Calculated properties

crystal & space group & method & result & lab value \\
\hline
tetragonal P3BrCl14 & I4/m, no. 87 & r2SCAN+D4 & calculated minimum direct band gap 2.21 eV & - \\
triclinic BaMg3SiN4 & P-1, no. 2 & HSE06 & calculated minimum direct band gap 3.28 eV & band gap 4.0 eV (approximate) \\
Li4Sb2S5 & C2/m & HSE06 & calculated minimum direct band gap 0.72 eV & - \\
orthorhombic AgVF7 & Imma, no. 74 & r2SCAN+U & calculated minimum direct band gap 0.93 eV & - \\
triclinic PbAu2Br4 & P-1, no. 2 & HSE06 & calculated minimum direct band gap 1.94 eV & - \\
orthorhombic MgAl2SiP4 & Cmc2_1, no. 36 & HSE06 & calculated minimum direct band gap 1.87 eV & - \\
monoclinic Cs2La3YCl14 & P2_1/m, no. 11 & HSE06 & calculated minimum direct band gap 5.77 eV & - \\
triclinic CsNaPb2Se3 & P-1, no. 2 & r2SCAN+rVV10 & calculated minimum direct band gap 1.47 eV & - \\
rhombohedral protactinium pentoxide (Pa2O5) & R-3m, no. 166 & HSE06 & calculated minimum direct band gap 3.02 eV & - \\
Tl4SnSe3S & Cc & HSE06 & calculated minimum direct band gap 1.85 eV & - \\
vacancy-ordered double perovskite cesium tellurium iodide & - & HSEsol & calculated minimum direct band gap 2.17 eV; calculated band gap including spin-orbit coupling 1.60 eV; crystal density 4.87 g/cm³; energy relative to the most stable decomposition products -65 meV/atom & optical gap 1.52 eV (optical), density 4.7 g/cm³ (cubic) \\
orthorhombic Cs2AgSb & Cmcm, no. 63 & HSE06 & calculated minimum direct band gap 1.79 eV & - \\